LiP5 (Pna21), (100) surface, 15.7 Å film / LDA / electron affinity (EA) 4.05 eV
BaNi2P4 (I4/mmm), neutral Vac_Ba center, supercell of 28 atoms / PBEsol / density of states N(E) averaged over approximately EF ± 0.4 eV 0.431 states/eV per atom
As2Se3 (diarsenic triselenide) (P2_1/c), ultrathin sheet, 1L / SevenNet-l3i5+D3(BJ) (machine-learned potential) / cleavage energy Ecl 0.41 J/m^2
Hg2ZnTe3 (Imm2), (010) surface, 13.7 Å film / HSE06 / ionization potential 5.45 eV
SnSi2 (I4/mmm) / vdW-DF-cx / atomic volume 19.6 Å3/atom
ε-Fe2N-type tungsten hemicarbide, Cl_C center (site 1 of 2), 1 of 9 replaced / PET-MAD-S 1.6 (machine-learned potential) / substitutional energy 5.45 eV
YRu2P2 (I4/mmm), (1 0 0) surface plane, film 8.0 angstroms in thickness / r2SCAN+SOC / theoretical Eg 0.00 eV
ordered Ga0.8Al0.2P0.2As0.8 (Cm), neutral Al_Ga center (site 2 of 4), supercell size: 30 atoms, reference: pure elements / r2SCAN (remark: doubtful: it includes the strain energy of another functional's geometry) / defect formation enthalpy ΔHf -0.36 eV
Li3As (trilithium arsenide) (P6/mmm), (11-20) surface plane, film 9.0 angstroms in thickness / PBE / electron affinity (EA) 2.89 eV
Ta2WPtSiGe3 (Pm) / PBE / atomic volume 16.2 Å3/atom
BaSi2 (I41/amd) / optB88-vdW (remark: doubtful: it includes the strain energy of another functional's geometry) / E_form -0.35 eV/atom; vs experiment: BaSi2 (Pnma): formation enthalpy = -140 kJ/mol, or -0.484 eV/atom (powder, Knudsen effusion vapour pressures)
CoFe2O4 (cobalt ferrite) (Fd-3m) / PBE / net magnetic moment μ 0.71 μB per atom; vs experiment: saturation moment per atom = 0.4941 μB (powder, 5 K, SQUID hysteresis loop to 5 T)
rock-salt VC (Fm-3m), (001) surface, 22.6 Å film / r2SCAN+rVV10 / theoretical Eg 0.00 eV; vs experiment: bulk VC (NaCl type, Fm-3m): band gap = 0 eV (a metal, no gap)
Ge9Sn2C (Cm) / PBEsol / calculated density 5.611 g/cm^3 / mean NN distance 2.310 angstrom / cell parameter a 6.891 angstrom / b 11.97 angstrom / unit-cell parameter c 12.97 angstrom / β (conventional cell) 90.86 °
PtPdSi (Amm2) / PBEsol / E_form -0.72 eV/atom
WIrO4 (I4_1md), neutral Vac_Ir center, supercell of 24 atoms / PBE / density of states N(E) averaged over approximately EF ± 0.4 eV 0.265 states/eV per atom
Ga3As2Sb (P3m1), (11-20) surface plane, film 4.1 angstroms in thickness / PBEsol / mean NN distance 2.440 angstrom / slab thickness between the outermost nuclei 2.958 angstrom / smallest interatomic separation 2.401 angstrom
LaIrSi3 (I4mm), Al_Si center (5-fold site), with 16.7% aluminum / vdW-DF-cx / density of states N(E) averaged over approximately EF ± 0.4 eV 0.323 states/eV per atom
NbSiC2 (P3m1), (11-20) surface plane, film 6.4 angstroms in thickness / r2SCAN / work function 4.26 eV
Ga4Al2N4SbP (Cm) / LDA (remark: doubtful) / density of states N(E) averaged over approximately EF ± 0.4 eV 0.119 states/eV per atom
InGa5N6 (P3m1) / HSE06@PBE / theoretical largest eigenvalue gap in the neighborhood of the Fermi level 1.766 eV / theoretical highest occupied to lowest unoccupied eigenvalue gap 1.766 eV
ordered Na2Zn0.5Cd0.5S2 (I222) / PBEsol / low-frequency dielectric constant 14.4
TiMoSi2 (Pmn2_1), (1 0 0) surface plane, film 3.9 angstroms in thickness / WC / theoretical Eg 0.00 eV
ordered Mg0.5Zn0.5O (Cm), Se_O center (site 1 of 8), 1 of 16 replaced / r2SCAN (remark: doubtful: it includes the strain energy of another functional's geometry) / substitutional energy 4.36 eV